First-principles data

* hexagonal La2O3 [P-3m1], -3% biaxial strain in the (0001) plane, other dimensions held: PBE0@PBE (remark: doubtful: the step to a band edge, which was taken from another method's bands, may not hold here) theoretical smallest valence-to-conduction band gap at the same k-point 6.508 eV [measured: La2O3 (C-form, Ia-3): optical gap 5.6 eV (film, onset of strong absorption, UV absorption edge)]
* Cl2F3Li5 [R-3m, rhombohedral], under an applied pressure of 6 GPa: rev-vdW-DF2 effective mass of electrons 0.72 m_e
* BiSbTe3, sheet, -0.5% biaxial strain in its plane: MACE-MPA-0+D3(BJ) (machine-learned potential) (remark: without LO-TO splitting) top zone-centre optical mode 183 cm⁻¹
* Ge2O8SiSn [Immm, orthorhombic], biaxially strained by -0.8% in the (010) plane: rigid-ion Morse (force field) volume per atom 10 Å³/atom
* MnPd2Li [Fm-3m], on the lattice of MnPd2Sb: PBE+D2 theoretical band gap 0.0 eV
* CSSiSn, 2D sheet: r2SCAN (remark: doubtful) electron affinity χ 3.4 eV
* CaCu2Si2 [I4/mmm, tetragonal]: SevenNet-l3i5 (machine-learned potential) volume per atom 16 Å³/atom [measured: volume 16.32 Å³/atom (diffraction)]
* HfTiIr2Si4 [Pm], -1% biaxial strain in the (001) plane: PBEsol lattice constant a 4.640 angstrom, b-axis length 3.826 angstrom, lattice parameter c 6.483 angstrom, calculated density 10.43 g/cm^3, mean nearest-neighbour (NN) spacing 2.404 angstrom, shortest center-to-vertex distance in the Si coordination polyhedron 2.374 angstrom
* Li2O6TaV [R3, rhombohedral]: PBE enthalpy of formation -2.5 eV atom⁻¹
* O5SnW [Pm, monoclinic], biaxially strained by +0.5% in the (001) plane: PBEsol maximum distance from O to its first-shell neighbors 2.160 angstrom, out-of-plane strain ε_⊥ for the (001) orientation -0.087 %
* Si2TaTi [R-3m, rhombohedral]: PBEsol enthalpy of formation -0.3 eV atom⁻¹
* CuGaO6Sn2 [R3, rhombohedral]: HSE06 theoretical band gap 0.0 eV
* S4Se2Sn3 [P3m1, trigonal]: PBE+D3(BJ) enthalpy of formation -0.5 eV atom⁻¹
* HfO6SnSr2 [P4/mmm, tetragonal]: PBE volume per atom 14 Å³/atom
* HgIPZn [Pmm2, orthorhombic], biaxially strained by -1% in the (001) plane: PBEsol theoretical band gap 1.1 eV
* Sn4Se5S3 [Cm], -0.5% uniaxial strain along [100]: PBE volume per atom 27 Å³/atom